Calculated properties

Formula  Symmetry  System  Method  Result  lab value
α-Sr2VO4  -  double counting: following, kelvin: 600  PBEsol+DMFT at 600 K, paramagnetic  DMFT bandgap E_g in the PM phase 0.0 eV; DMFT mass enhancement 1/Z 2.2; γ per formula unit (DMFT) 33.9 mJ/(mol K²); largest long-time local moment (z component, paramagnetic DMFT) 0.7 Bohr magnetons; max. local √⟨m_z²⟩ (DMFT) 1.58 Bohr magnetons  Sr2VO4 (I4/mmm): band gap = 0.2 eV (film, optical conductivity)
TlMnTe2  R-3m  double counting: fixed, kelvin: 600  PBEsol+DMFT at 600 K with a fixed double counting, paramagnetic  DMFT bandgap E_g in the PM phase 0.0 eV; largest long-time local moment (z component, paramagnetic DMFT) 4.0 Bohr magnetons; max. local √⟨m_z²⟩ (DMFT) 4.07 Bohr magnetons  -
V5S4  I4/m  double counting: fixed, kelvin: 600  PBEsol+DMFT at 600 K with a fixed double counting, paramagnetic  DMFT bandgap E_g in the PM phase 0.0 eV; DMFT mass enhancement 1/Z 1.3; γ per formula unit (DMFT) 18.8 mJ/(mol K²); largest long-time local moment (z component, paramagnetic DMFT) 0.2 Bohr magnetons; max. local √⟨m_z²⟩ (DMFT) 1.86 Bohr magnetons  -
YMnFeO4  C2/m  double counting: following, kelvin: 600  PBEsol+DMFT at 600 K, paramagnetic  DMFT bandgap E_g in the PM phase 3.4 eV; largest long-time local moment (z component, paramagnetic DMFT) 4.8 Bohr magnetons; max. local √⟨m_z²⟩ (DMFT) 4.79 Bohr magnetons  -